Calculated properties

FeSc₂Mg (P4/mmm, tetragonal) (+2% (001) biaxial strain) was studied in AM05, where its average volume per atom equals 19.2 Å^3/atom.
In the lab, ZrSi (Cmcm) shows a volume of 17.49 Å³/atom (diffraction). Within PET-OMAD-S (machine-learned potential), beta-ZrSi is found to have an average volume per atom of 17.3 Å^3/atom.